Measurements on BAs (F-43m) find a bulk modulus of 148 GPa (zinc blende). GGA-PBEsol gives cubic boron arsenide a bulk modulus of 141 GPa.

MACE-MPA-0 (machine-learned potential) predicts that TlAg3Se2 (space group #12) has a volume of 24.9 Å³ per atom.

LDA gives Ir2PtCoSi4 (space group #6) a volume of 13.5 Å³ per atom.

LDA gives As substituting for S (site 4 of 4) in NbMoS4 (space group P-3m1) (4.17% As) (remark: doubtful) a density of states within about 0.4 eV of the Fermi level of 0.450 states/eV per atom.

GGA-PBE gives Li4Cd2SnPd (space group #123) a volume of 17.1 Å³ per atom.

GGA-PBEsol gives RuNiSi (space group Pm) a lattice constant a of 5.013 Å, a lattice constant b of 3.872 Å and a lattice constant c of 7.306 Å.

LDA predicts that a substitutional In impurity at the Nb site (In(Nb)) in BaSrNb2O6 (space group #139) (1 in 6) has a substitution energy of 3.19 eV.

PBE+D3(BJ) predicts that a 2D form of CdI2-type hafnium disulphide (5 layers) has an ionization potential of 6.25 eV.

GGA-PBEsol gives CoCuSn2 (space group #164) a density of states within about 0.4 eV of the Fermi level of 0.622 states/eV per atom.

SevenNet-l3i5 (machine-learned potential) gives Na3Ba3Bi2P (space group #174) a shear modulus (Hill average) of 14.12 GPa, a Young's modulus (Hill average) of 36.40 GPa, a highest zone-centre vibration of the computed cell of 153.3 cm⁻¹, an energy of mixing from NaBaP and NaBaBi in the P-62m structure of 16.81 meV/atom, a Poisson's ratio (Hill average) of 0.289 and a longitudinal speed of sound in a polycrystal of 3.100 km/s.

PBE+rVV10L gives the (001) surface of MgZr2O5 (space group #63) (10.4 Å film) a computed smallest direct gap of 3.809 eV.

PET-MAD-S 1.6 (machine-learned potential) gives a neutral N monovacancy (V(N)) (site 1 of 4) in Hf2TiN3 (space group #164) (48-atom cell, from the pure elements) a defect formation energy of 2.77 eV.